DFT results

Q: What does DFT (PBEsol) give for PdNiGeSi(010) [P2_1/m, no. 11] (5.1 Å film)?
A: The E_surf is 1.54 J/m2.

Q: What does DFT-LDA give for Cl at the O position (2-fold site) in wolframite-type zinc tungstate (1 in 16) (remark: doubtful: it includes the strain energy of another functional's geometry)?
A: The energy of substitution is 3.68 eV.

Task: estimate the DFT (PBE) result for Ge at the Si position (site 1 of 2) in magnesium metasilicate [Imm2, no. 44] (1 in 6).
Answer: energy of substitution 3.09 eV

Task: estimate the DFT (PBEsol) result for Zr at the Ti position in Ti2WAl9 [P4/mmm, no. 123] (1 in 4).
Answer: energy of substitution -0.35 eV

Experimentally, bulk MgSe (zinc blende, F-43m) has a band gap of 4.05 eV (300 K).
Q: What does HSE06@PBE give for the (110) surface of zinc-blende MgSe [F-43m] (16.8 Å film)?
A: The calculated band gap E_g is 3.66 eV.

Q: What does MEAM (force field) give for Fe2CoNi2 [I4mm, no. 107]?
A: The elastic stiffness c44 is 85.82 GPa, the ν_H is 0.334, the longitudinal wave velocity of the polycrystalline aggregate is 5.802 km/s, the transverse sound velocity v_t of the polycrystalline aggregate is 2.898 km/s and the θ_D from the mean sound velocity is 430.1 K.

Q: What does DFT (PBEsol) give for ScInN2(11-20) [R-3m, no. 166] (4.9 Å film)?
A: The ⟨d_NN⟩ is 2.181 Å, the film thickness t from the outermost nuclear positions is 3.274 Å and the minimum atomic pair distance r_min is 2.083 Å.

Experimentally, Co (Fm-3m) has a mean surface energy of 2.282 J/m² (high temperature, near melting point).
Q: What does DFT (PBE) give for cobalt(001) [Fm-3m, no. 225] (8.8 Å film)?
A: The E_surf is 2.53 J/m2.

Task: estimate the DFT (PBEsol) result for a neutral N vacancy in Al3NPAs [Imm2] (30-atom cell) (remark: doubtful: the moment doesn't fit the electron count, so bands are partly filled on this k-mesh).
Answer: calculated energy gap between occupied and unoccupied states 0.000 eV

Q: What does DFT (PBE) give for Be at the B position in cubic boron antimonide (1 in 16)?
A: The energy of substitution is -0.24 eV.

Experiment gives MoSeS (P3m1) an optical gap of 1.68 eV (film, 1 layer, photoluminescence).
Task: estimate the DFT (PBE) result for molybdenum sulfide selenide [Pm, no. 6].
Answer: calculated band gap E_g 0.76 eV

In experiments on MoTe2 (P63/mmc), the band gap is 1.04 eV (unstrained, layered flake in photodetector).
Q: What does PBE0@PBE give for S at the Te position in alpha-molybdenum ditelluride (1 in 16)?
A: The calculated largest gap near E_F is 1.712 eV and the calculated energy gap between occupied and unoccupied states is 1.712 eV.

Q: What does PET-OMat-S+D3(BJ) (machine-learned potential) give for ZnIn2Se4 [I-4]?
A: The isotropic shear modulus μ (Hill approximation) is 18.71 GPa, the Young's modulus (Voigt–Reuss–Hill average) is 47.48 GPa, the elastic stiffness c11 is 49.62 GPa, the elastic stiffness c12 is 28.97 GPa, the elastic stiffness c13 is 26.28 GPa and the elastic stiffness c33 is 46.30 GPa.

Q: What does PET-OMat-S (machine-learned potential) give for Co at the Al position (next to 6 Al, 1 Cu and 4 Pt) in PtCuAl3 [P-3m1, no. 164] (1 in 18)?
A: The energy of substitution is 1.48 eV.

Task: estimate the rev-vdW-DF2 result for Ge2BiSb3Te8 [Pm].
Answer: calculated largest gap near E_F 0.247 eV and calculated energy gap between occupied and unoccupied states 0.247 eV

Task: estimate the DFT (PBEsol) result for the (11-20) surface of CSi3 [R3m] (8.5 Å film).
Answer: ⟨d_NN⟩ 1.995 Å, film thickness t from the outermost nuclear positions 7.998 Å and minimum atomic pair distance r_min 1.823 Å

Q: What does DFT (PBEsol) give for S at the N position in TiNbN2 [I4_1/amd, no. 141] (25% S)?
A: The near-Fermi-level density of states (DOS, window half-width ≈ 0.4 eV) is 0.454 states/eV per atom.

When bulk MgTe (β, wurtzite, P63mc) is measured, the band gap is 3.49 eV (direct).
Task: estimate the HSE06@PBE result for wurtzite magnesium telluride(10-10) (16.0 Å film).
Answer: calculated band gap E_g 3.16 eV

Task: estimate the DFT (PBE) result for InGa3Sb4 [P-43m, no. 215].
Answer: mean atomic volume 31.6 Å^3/atom

Task: estimate the DFT (PBEsol) result for the (010) surface of monoclinic NaOH [P21/m] (6.7 Å film).
Answer: ionization potential (IP) 4.12 eV

Q: What does DFT (PBEsol) give for Li at the Pd position (next to 4 Mn, 4 Ni and 4 Pd) in MnFePd3Ni3 [Pmmm, no. 47] (16.7% Li)?
A: The near-Fermi-level density of states (DOS, window half-width ≈ 0.4 eV) is 0.702 states/eV per atom, the spin polarisation near the Fermi level is -26.94 %, the net μ_spin per cell is 18.4 Bohr magnetons and the largest single-site spin moment (m_max) is 3.609 Bohr magnetons.

Task: estimate the DFT (PBEsol) result for Mg substituting for Al (site 2 of 3) in GaAlP2 [P3m1] (1 in 9) (remark: doubtful).
Answer: energy of substitution 1.19 eV

Q: What does DFT (PBEsol) give for a two-dimensional crystal of Zn6P3ICl2 (remark: doubtful)?
A: The ionization potential (IP) is 3.92 eV.

Q: What does MACE-MPA-0 (machine-learned potential) give for a neutral B interstitial in Pt3NiAl4 [R3] (under -0.5% of biaxial strain in the (0001) plane ({111} on the underlying cubic axes), 32-atom cell, from the pure elements)?
A: The formation energy E_f is 1.97 eV.